Simulation summary

Within r²SCAN, SrRu2SiP (No. 107) is found to have an electronic density of states near the Fermi level (within about 0.2 eV) of 0.427 states/eV per atom.

Within GGA-PBEsol, Cs2LiBiCl6 (Fm-3m) (on the lattice of Cs2LiInCl6) is found to have a Hill-averaged Poisson ratio of 0.293, a vL (polycrystal) of 3.656 km/s, a polycrystalline shear wave velocity of 1.978 km/s and an elastic-constant Debye temperature TD of 220.0 K.

CH4N2Se (P4/nmm) was studied in PBEsol+D3(BJ), where its harmonic mean of the directional hole effective masses equals 1.619 m_0.

WPO4F (No. 15) (under biaxial strain of -1% in the (001) plane) was studied in r²SCAN, where its electronic density of states near the Fermi level (within about 0.4 eV) equals 0.668 states/eV per atom, its total energy per atom referenced to zero strain equals 1.279 meV atom⁻¹ and its mean in-plane normal stress in the tension-positive convention equals -1.249 GPa.

zinc blende SiGe (under uniaxial strain of +1% in the [001] direction) was studied in HSE, where its crystal density equals 3.899 g/cm^3, its ⟨dNN⟩ equals 2.406 angstrom, its shortest Ge nearest-neighbour distance equals 2.406 angstrom, its longest Ge–X distance (X = first-shell neighbor) equals 2.406 angstrom and its mean transverse strain ε_trans equals -0.245 %.

CuPtNi2Al2 (No. 38) (under uniaxial strain of +1.6% in the [001] direction) was studied in r²SCAN, where its longest Cu–X distance (X = first-shell neighbor) equals 2.675 angstrom and its mean transverse strain ε_trans equals -0.588 %.

Within r²SCAN, ScSbTe (No. 129) is found to have a crystal density of 6.378 g/cm^3, a ⟨dNN⟩ of 3.019 angstrom, a unit-cell parameter a of 4.161 angstrom, a unit-cell parameter c of 8.850 angstrom and a mean distance between the antimony site and the 8 closest atoms of 3.077 angstrom.

Within evGW0@r²SCAN, C2N2S3 (Pnma) (at 6 GPa) is found to have a calculated Eg of 4.34 eV.

Fe3Al2Ge (No. 164) was studied in GGA-PBEsol, where its calculated Eg equals 0.00 eV.

Ti4CoNiAl5 (No. 6) (under biaxial strain of -2% in the (010) plane) was studied in HISS, where its calculated Eg equals 0.00 eV.

In the lab, Co4N (Pm-3m) shows an ordered moment of 1.43 μB (film, for Co, 300 K, XMCD). Co4N (No. 221) (under biaxial strain of +0.75% in the (001) plane) was studied in GAM, where its electronic density of states near the Fermi level (within about 0.2 eV) equals 1.326 states/eV per atom, its degree of spin polarisation around EF equals -87.66 %, its highest spin moment of any atom equals 2.024 Bohr magnetons, its total energy per atom referenced to zero strain equals 1.273 meV atom⁻¹ and its mean in-plane normal stress in the tension-positive convention equals 2.851 GPa.

Within r²SCAN+rVV10, K2BaTa2O7 (No. 139) (remark: doubtful: it includes the strain energy of another functional's geometry) is found to have a formation energy of -3.07 eV/atom.

Within r²SCAN+rVV10, Zr2HfS2Se4 (No. 156) is found to have a strong-absorption onset (α = 10 μm⁻¹) of 1.657 eV, an optical reflectivity at a wavelength of 589 nm of 42.40 %, an index of refraction n for 589 nm light of 3.919, an Im(ñ) at 589 nm of 1.737, an index of refraction n for 193 nm light of 1.865 and an Im(ñ) at 193 nm of 2.119.

HgVS2 (No. 26) (spin-polarized, FM) was studied in r²SCAN+D3(BJ), where its magnetization M equals 0.19 μB/atom.

Ba4AsTe2Br (No. 139) (with the lattice vectors of Ba4SbTe2Br) was studied in GGA-PBEsol, where its K0 equals 26 GPa.

Ta3MoO8 (No. 139) was studied in SevenNet-l3i5 (machine-learned potential), where its Hill-averaged Poisson ratio equals 0.395, its vL (polycrystal) equals 6.022 km/s, its polycrystalline shear wave velocity equals 2.511 km/s and its elastic-constant Debye temperature TD equals 384.4 K.